DFT results

Formula, Space group, Case, Functional, Remark, Result, observed
YSb₃S₆, "P2₁/m, No. 11", -, r2SCAN+rVV10, -, net magnetization 0.0 μB/atom, -
Ni3RhGe4, Pm, "(001) surface, no spin", DFT (r2SCAN), -, γ_surf 1.6 J/m², -
AgGa, "Pnma, No. 62", -, DFT (r2SCAN), -, atomic volume 17 Å³ per atom, AgGa (Pm-3m): volume 15.94 Å³/atom (diffraction)
Hf₃GaN, "Cmcm, No. 63", -, DFT (r2SCAN), -, mass density 12.60 g/cm3; E_coh 6.47 eV atom⁻¹; N(E_F) 0.472 per eV per atom, -
Rb₂ZrO(P₂O₇), "Pnma, No. 62", -, DFT (r2SCAN), -, ΔE_f -2.7 eV atom⁻¹, -
Li₃Ce₄O₄S₄, "I4̄2m, No. 121", -, DFT (r2SCAN), -, calculated lowest direct bandgap 0.19 eV; calculated band gap with SOC 0.00 eV, -
double perovskite Sr₂ZnUO₆, -, (010) surface plane, DFT (r2SCAN), -, γ_surf 0.9 J/m², -
Pb₂CdO₂Cl₂, "C2/m, No. 12", -, r2SCAN+rVV10, -, mass density 6.99 g/cm3; energy relative to the most stable decomposition products -31 meV atom⁻¹; E_coh 3.70 eV atom⁻¹, -
potassium dimolybdate, "P1̄, No. 2", -, hybrid DFT (HSE06), -, atomic volume 17 Å³ per atom, volume 15.79 Å³/atom (diffraction)
defect chalcopyrite zinc gallium selenide, "I4̄, No. 82", -, r2SCAN+rVV10, -, ΔE_f -0.8 eV atom⁻¹, -
VAgAl, "P4/nmm, No. 129", -, "RPA on RPBE's orbitals, for r2SCAN's lowest face", -, surface formation energy calculated within the random-phase approximation (RPA) 1.48 J/m², -
ErRuAsO, P4/nmm, -, DFT (r2SCAN), -, shear modulus G 53 GPa; modulus of elasticity in tension 138 GPa, -
ordered CdSe₀.₂₅S₀.₇₅, "P4̄3m, No. 215", (331) surface plane, DFT (r2SCAN), -, γ_surf 0.6 J/m², -
YSc2S3, P-3m1, -, DFT (r2SCAN), -, B_0 104 GPa, -
Li5AlSi2O8, C2, -, r2SCAN+rVV10, -, net magnetization 0.0 μB/atom, -
Zr2BN, R-3m, (01-15) surface, DFT (r2SCAN), -, workfunction 3.1 eV, -
Co4RuGa, C2/m, (001) surface, DFT (r2SCAN), -, γ_surf 2.1 J/m², -
SrMgAg₂, "Pmma, No. 51", (001) surface plane, RPBE, -, energy of hydrogen adsorption with the revised Perdew–Burke–Ernzerhof (RPBE) functional -0.187 eV; DFT-RPBE CO adsorption energy -0.48 eV; E_ads(H) − E_ads(CO) (RPBE) 0.30 eV, -
Ca₈Mg₈GeO₄(AsO₄)₇F₈, "C2, No. 5", -, r2SCANh, the magnetic order is undecided, highest magnetic moment on any atom 0.42 μ_B; μ_0M 0.02 T, -
NbB₃, "C2/c, No. 15", (001) surface plane, DFT (r2SCAN), -, workfunction 6.3 eV, -
SrLaZnRuO₆, "P2₁, No. 4", (102̄) surface plane, DFT (r2SCAN), -, γ_surf 1.2 J/m², -
perovskite barium uranate(IV), "Pnma, No. 62", -, r2SCAN+rVV10, the magnetic order is undecided, highest magnetic moment on any atom 1.62 μ_B; μ_0M 0.27 T, -
Ag₂SiS₃, "Cmc2₁, No. 36", (100) surface plane, r2SCAN+rVV10, -, ionization potential (IP) 6.0 eV, -
ordered Ge₀.₁₈₇₅Si₀.₈₁₂₅, "P1, No. 1", (001) surface plane, DFT (r2SCAN), may be polar, γ_surf 1.5 J/m², -
Fe₃In, "Pm3̄m, No. 221", (221) surface plane, DFT (r2SCAN), -, γ_surf 1.6 J/m², -
CaPtSi, "P2₁3, No. 198", (210) surface plane, DFT (r2SCAN), -, workfunction 3.9 eV, -
Y₃CuSn₂, "Pnma, No. 62", -, r2SCAN+rVV10, -, net magnetization 0.0 μB/atom, -
Ca₇ZnTi₈Te₈O₄₈, "P312, No. 149", -, r2SCANh, -, calculated band gap with SOC 4.00 eV; mass density 4.64 g/cm3; energy relative to the most stable decomposition products 13 meV atom⁻¹, -
Sc5Te3, P63/mcm, -, DFT (r2SCAN), -, B_0 74 GPa, -
Ta₂Mo₂C₃, "C2/m, No. 12", Cu at infinite dilution, DFT (r2SCAN), -, solution energy of Cu relative to its pure element 1.96 eV; dissolution energy of copper at saturation 1.96 eV; relaxation volume of the Cu solute -0.7 Å³; enthalpy of solution at saturation relative to that from the pure element 0.00 eV, -
SrAg₆Ga₂, "P4/mmm, No. 123", -, r2SCAN+rVV10, -, net magnetization 0.0 μB/atom, -
Ag2Al2SeS3, C2, V on Al's site, "the study of a defect (r2SCAN, against HSE06's band edges)", -, "defect formation energy E_f (E_F at midgap, most favorable chemical potentials) 0.71 eV", -